First-principles data

A neutral Si vacancy (site 1 of 6) in Ge5Si3 [P1, no. 1] (silicon-rich, 32 atoms/cell) was studied in RPBE (remark: doubtful: it includes the strain energy of another functional's geometry), where its formation energy equals 1.91 eV.
CdO6Sn2Zn [R3, no. 146] was studied in PBE+D3(BJ), where its volume equals 12.6 Å³ per atom.
Within SCAN, a Mg substitutional on Na in F2HNa [I4/mcm, no. 140] (site fraction 1/8) (remark: doubtful: it includes the strain energy of another functional's geometry) is found to have a substitution energy of 2.88 eV.
The (001) surface of NiS [Fm-3m] (11.6 Å film) was studied in DFT-PBEsol, where its density of states at the Fermi level equals 0.719 states/eV per atom.
A neutral Se vacancy (site 2 of 3) in a sheet of Ge4SSe3 (periodic cell with 32 atoms) was studied in DFT (LDA) (remark: doubtful: the k-points may have missed a band edge, or a crossing of bands), where its theoretical widest gap near the Fermi level equals 0.716 eV and its theoretical gap between filled and empty levels equals 0.716 eV.
Within WC, a (010)-oriented surface of IrO4W [Cmmm, no. 65] (13.5 Å thick film) is found to have a work function of 5.11 eV.
AgCuZn [Imma, no. 74] was studied in optB88-vdW, where its density of states within about 0.4 eV of the Fermi level equals 0.326 states/eV per atom.
The (010) surface of HfNbO4 [Pmmn] (7.2 Å film) was studied in DFT (r2SCAN), where its electron affinity equals 3.01 eV.
A (11-20)-oriented surface of GaInS3 [R3c, no. 161] (6.4 Å thick film) was studied in PBEsol+D3, where its ionization potential equals 6.07 eV.
A (001)-oriented surface of Co2GeSi [P2_1, no. 4] (13.7 Å thick film) was studied in SevenNet-l3i5 (machine-learned potential), where its surface energy equals 1.59 J/m².
Within PBEsol+D3(BJ), a C substitutional on N in cubic spinel Ge3N4 (12.5% C-doped) (remark: doubtful: the moment doesn't fit the electron count, so bands are partly filled on this k-mesh) is found to have a net spin moment of the cell of 0.764 μB and a largest spin moment on one atom of 0.138 μB.
Within GFN1-xTB (tight binding), GeSi5Sn2 [Amm2, no. 38] is found to have a shear modulus (Hill average) of 30.55 GPa, a Young's modulus (Hill average) of 81.12 GPa, a highest zone-centre vibration of the computed cell of 464.6 cm⁻¹, an energy of mixing from Ge3Si5 and Sn3Si5 in the Amm2 structure of -72.25 meV/atom, a Poisson's ratio (Hill average) of 0.328 and a Vickers hardness (empirical estimate) of 4.612 GPa.
Within DFT-PBE, a neutral Ge vacancy (next to 3 Ge and 1 Si) in Ge3Si [P3m1, no. 156] (periodic cell with 36 atoms) is found to have a theoretical gap between filled and empty levels of 0.000 eV.
Within hybrid DFT (HSE06), a N substitutional on O (site 1 of 4) in HfO4Ti [P2_1/m, no. 11] (site fraction 1/16) (remark: doubtful) is found to have a theoretical widest gap near the Fermi level of 2.413 eV. Experiment gives HfO4Ti (orthorhombic, Pbcn) an optical gap of 3.42 eV (film, annealed, indirect allowed transition, XPS Hf:Ti 0.38:0.62, optical absorption).
Within DFT (r2SCAN), a Sb substitutional on Sn in half-Heusler AuScSn (site fraction 1/8) (remark: doubtful: it includes the strain energy of another functional's geometry) is found to have a substitution energy of 0.42 eV.
Within SevenNet-0 (machine-learned potential), In substituting for Pd in kotulskite (PdTe) [P63/mmc] (1 in 16) is found to have a substitution energy of 0.41 eV.
A Ge substitutional on Si in CoSiV [F-43m, no. 216] (site fraction 1/8) was studied in DFT (LDA) (remark: doubtful: it includes the strain energy of another functional's geometry), where its substitution energy equals 0.47 eV.
The (101) surface of rutile GeO2 [P42/mnm] (9.7 Å film) was studied in DFT-PBEsol, where its electron affinity equals 5.68 eV.
Within PBE+D3(BJ), Hf2ZrS6 [C2/m] is found to have a lowest optical phonon at the zone centre (negative if imaginary) of 55.74 cm⁻¹.
Co3Fe [Pm-3m, no. 221] was studied in DFT (r2SCAN) (remark: doubtful: it includes the strain energy of another functional's geometry), where its formation energy equals -0.04 eV per atom.
A (010)-oriented surface of LiSbSe2 [P2_1/m, no. 11] (8.6 Å thick film) was studied in rev-vdW-DF2, where its theoretical band gap equals 0.55 eV.
Within DFT (r2SCAN), a Hf substitutional on Nb (site 2 of 2) in CN2Nb2Ta [Imm2, no. 44] (ε_biaxial = +1.5%, strain plane (001) in the ordered-cell basis, Hf doping level 25%) is found to have a density of states within about 0.4 eV of the Fermi level of 0.336 states/eV per atom.
Within PBEsol+SOC, a (110)-oriented surface of bcc In (21.5 Å thick film) is found to have a theoretical band gap of 0.00 eV. Measurements on bulk In (I4/mmm) find a band gap of 0 eV (a metal, no gap).
Within DFT-PBEsol, a (001)-oriented surface of GeHfO4 [I4_1/a, no. 88] (10.6 Å thick film) is found to have a theoretical band gap of 3.54 eV.
Within DFT-PBEsol, Cu3Ni3Sb2 [P-4m2, no. 115] is found to have a lattice constant a of 3.737 Å and a lattice constant c of 7.544 Å.
Within PET-MAD-S 1.6 (machine-learned potential), a neutral Ti vacancy in Al4TaTi [Amm2, no. 38] (36-atom supercell, referenced to the pure elements) is found to have a formation energy of 2.14 eV.
Within DFT-PBEsol, a (311)-oriented surface of body-centered cubic V (4.1 Å thick film) (remark: doubtful: it includes the strain energy of another functional's geometry) is found to have a surface energy of 3.10 J/m². As measured, V (bcc, Im-3m) has a mean surface energy of 2.5 J/m².
Within PBE+D3(BJ), a sheet of Se2Ta [P6_3/mmc, no. 194] (1L) is found to have a work function of 5.36 eV. Experiment gives Se2Ta (P63/mmc) a work function of 5.5 eV (film, 4 layers, in-situ ultraviolet photoemission).
A sheet of In3SSe2 [Cm, no. 8] (1L) was studied in PBEsol+D3, where its ionization potential equals 6.08 eV.
Within SevenNet-0 (machine-learned potential), TiHfTaNbO8 [P-1] is found to have an elastic Debye temperature of 439.0 K.
Within MS2, a substitutional Si dopant in a sheet of C (site fraction 1/32) (remark: doubtful) is found to have an electron affinity of 4.02 eV.
Within DFT (r2SCAN), orthorhombic tridymite (O2Si) [C222_1, no. 20] (remark: doubtful: it includes the strain energy of another functional's geometry) is found to have a formation energy of -3.05 eV per atom. In the lab, O2Si (α-tridymite) shows a formation enthalpy of -909 kJ/mol, or -3.14 eV/atom.